{"formula": "zirconium tetrachloride", "sg": "P2/c", "case": "+2.4% isotropic strain within the (010) plane", "xc": "PBE+D3(BJ)", "cell length a [Å]": 6.477, "lattice parameter b [Å]": 7.289, "cell parameter along the c axis [Å]": 6.357, "density ρ [g/cm³]": 2.722, "average nearest-neighbor distance ⟨dNN⟩ [Å]": 2.401, "minimum first-shell distance around Zr [Å]": 2.327, "measured": "ZrCl4 (P2/c): a = 6.361, b = 7.407, c = 6.256 Å (X-ray diffraction, on the paper's own axes); unstrained ZrCl4 (monoclinic, P2/c): density 2.803 g/cm³ (288 K)"}
{"formula": "C₂GaMn₆Zn", "sg": "P4/mmm", "xc": "PBEsol", "cell length a [Å]": 3.770, "cell parameter along the c axis [Å]": 7.592, "density ρ [g/cm³]": 7.521, "average nearest-neighbor distance ⟨dNN⟩ [Å]": 2.041}
{"formula": "HfTiGe2", "sg": "Pmma", "case": "-3.6% uniaxial strain along [001]", "xc": "PBEsol", "cell length a [Å]": 7.659, "lattice parameter b [Å]": 3.810, "cell parameter along the c axis [Å]": 4.556, "density ρ [g/cm³]": 9.283, "average nearest-neighbor distance ⟨dNN⟩ [Å]": 2.701, "minimum first-shell distance around Ti [Å]": 2.701}
{"formula": "CrMoS₄", "sg": "P6̄m2", "case": "+1.2% isotropic strain within the (0001) plane", "xc": "PBE+D3(BJ)", "cell length a [Å]": 3.124, "cell parameter along the c axis [Å]": 11.92, "density ρ [g/cm³]": 4.551, "average nearest-neighbor distance ⟨dNN⟩ [Å]": 2.351, "minimum first-shell distance around Mo [Å]": 2.395, "maximum distance from Mo to its first-shell neighbors [Å]": 2.395}
{"formula": "SrAl2ZrO6", "sg": "P4/mmm", "case": "at 2 GPa", "xc": "r2SCAN", "cell length a [Å]": 3.673, "cell parameter along the c axis [Å]": 7.354, "density ρ [g/cm³]": 5.503, "average nearest-neighbor distance ⟨dNN⟩ [Å]": 1.974, "minimum first-shell distance around Al [Å]": 1.815, "maximum distance from Al to its first-shell neighbors [Å]": 1.862}
{"formula": "FeMnNi₂P₂", "sg": "Pmn2₁", "case": "-1% isotropic strain within the (001) plane", "xc": "PBEsol", "cell length a [Å]": 3.433, "lattice parameter b [Å]": 5.481, "cell parameter along the c axis [Å]": 6.718, "density ρ [g/cm³]": 7.622, "average nearest-neighbor distance ⟨dNN⟩ [Å]": 2.202, "minimum first-shell distance around Mn [Å]": 2.276}
{"formula": "CaO₉Sr₂Ti₃", "sg": "Cmmm", "case": "[010] axis strained uniaxially by -1%", "xc": "LDA", "cell length a [Å]": 5.457, "lattice parameter b [Å]": 16.14, "cell parameter along the c axis [Å]": 3.852, "density ρ [g/cm³]": 4.923, "average nearest-neighbor distance ⟨dNN⟩ [Å]": 2.067, "minimum first-shell distance around Ca [Å]": 2.644}
{"formula": "AgGeLiO₃", "sg": "Pmm2", "case": "[001] axis strained uniaxially by -1%", "xc": "PBE", "cell length a [Å]": 3.087, "lattice parameter b [Å]": 10.71, "cell parameter along the c axis [Å]": 5.059, "density ρ [g/cm³]": 4.677, "average nearest-neighbor distance ⟨dNN⟩ [Å]": 1.870, "minimum first-shell distance around Ag [Å]": 2.234}